compound & space group & case & method & remark & calculated band gap [eV] & measured \\
\hline
C5FeS5 & C2/c & - & hybrid DFT (HSE06) & - & 2.77 & - \\
fergusonite NbYO$_{4}$ & - & shear strain of +2.25% between the [100] and [010] directions & DFT (PBEsol) & - & 3.56 & unstrained NbYO4 (monoclinic fergusonite, C2/c): band gap = 4.56 eV (powder, 300 K, diffuse reflectance) \\
triclinic C$_{6}$H$_{8}$Cl$_{6}$Cu$_{2}$N$_{4}$ & P$\bar{1}$, triclinic & -1.6% isotropic strain within the (001) plane & HSE06+D3(BJ) & not the ground state & 2.50 & - \\
tetragonal Co$_{4}$RuFeSc$_{2}$C$_{2}$ & I4/mmm, tetragonal & - & DFT (r2SCAN) & - & 0.00 & - \\
monoclinic CuLa$_{2}$P$_{2}$O & C2/m, monoclinic & -0.5% isotropic strain within the (001) plane & hybrid DFT (HSE06) & - & 0.31 & - \\
tetragonal Ir-Rh-In compound IrRh$_{6}$In & P4/mmm, tetragonal & ε_[001] = -1.5%, uniaxial & hybrid DFT (HSE06) & - & 0.00 & - \\
trigonal Ge$_{4}$SiC & P3m1, trigonal & -1% isotropic strain within the (0001) plane & DFT (r2SCAN) & - & 0.00 & - \\
GaTi$_{2}$C MAX phase & - & ε_[0001] = +1.2%, uniaxial & MS-PBEl & - & 0.00 & - \\
kyanite (Al$_{2}$SiO$_{5}$) & - & - & HSEsol & - & 7.61 & band gap = 9.4 eV (kyanite, 300 K, normal-incidence specular reflectance) \\
monoclinic Bi$_{4}$S$_{3}$Te$_{3}$ & Cm, monoclinic & - & DFT-LDA & - & 0.36 & Bi2Te1.5S1.5 (alloy, R-3m): band gap = 0.2 eV (ARPES at 10-80 K) \\
Sc2NbB6 & P6/mmm & +3.6% shear strain between [11-20] and [1-100] & hybrid DFT (HSE06) & - & 0.00 & - \\
tetragonal AgGdOSe & P4/nmm, tetragonal & +4.5% isotropic strain within the (001) plane & DFT (r2SCAN) & - & 1.19 & - \\
orthorhombic Ga$_{2}$In$_{2}$SeTe$_{3}$ & Fmm2, orthorhombic & - & DFT-LDA & - & 0.00 & - \\
chalcopyrite MgSiAs2 & I-42d & +2.25% shear strain between [100] and [001] & PBEsol+D3 & - & 1.22 & unstrained MgSiAs2 (I-42d): band gap = 1.83 eV \\
C2H4N2S2 & P21/c & at 4 GPa & rVV10 & - & 1.99 & - \\
cubic In$_{2}$Ge$_{2}$O$_{7}$ & - & +1.5% isotropic strain within the (111) plane & hybrid DFT (HSE06) & - & 3.03 & unstrained In2Ge2O7 (C2/m): band gap = 4.43 eV \\
monoclinic hafnium zirconium molybdenum oxide HfZrMo$_{4}$O$_{16}$ & C2, monoclinic & +0.5% isotropic strain within the (001) plane & GW (G0W0 from r2SCAN) & - & 4.58 & - \\
tetragonal silver copper aluminum sulfide AgCuAl$_{2}$S$_{4}$ & I$\bar{4}$2m, tetragonal & +1.5% isotropic strain within the (001) plane & DD-RSH-CAM & - & 3.03 & - \\
tetragonal lanthanum scandium zinc nitride LaSc$_{2}$ZnN & P4/mmm, tetragonal & - & LDA+U+SOC & - & 0.00 & - \\
C12H14N4O6Zn & P-1 & at 0.5 GPa & DSH & - & 6.07 & - \\
rhombohedral radium nickel chloride RaNiCl$_{6}$ & R$\bar{3}$m, rhombohedral & with the lattice vectors of RaPdCl$_{6}$ & DFT (PBEsol) & doubtful: the gap is so narrow that the bands may be crossed or inverted & 0.07 & - \\
hexagonal Co-Pd compound Co$_{7}$Pd & P$\bar{6}$m2, hexagonal & - & DFT-LDA & - & 0.00 & - \\
trigonal zirconium oxide Zr$_{27}$O$_{49}$ & P3m1, trigonal & +1.6% (11$\bar{2}$0) biaxial strain, out-of-plane dimension fixed & hybrid DFT (HSE06) & doubtful: the cells may differ in a second way, such as a distortion that only some of them made, so their differences needn't come from the stated change & 0.00 & - \\
TaCr5 & Cmmm & - & DFT (PBEsol) & - & 0.00 & - \\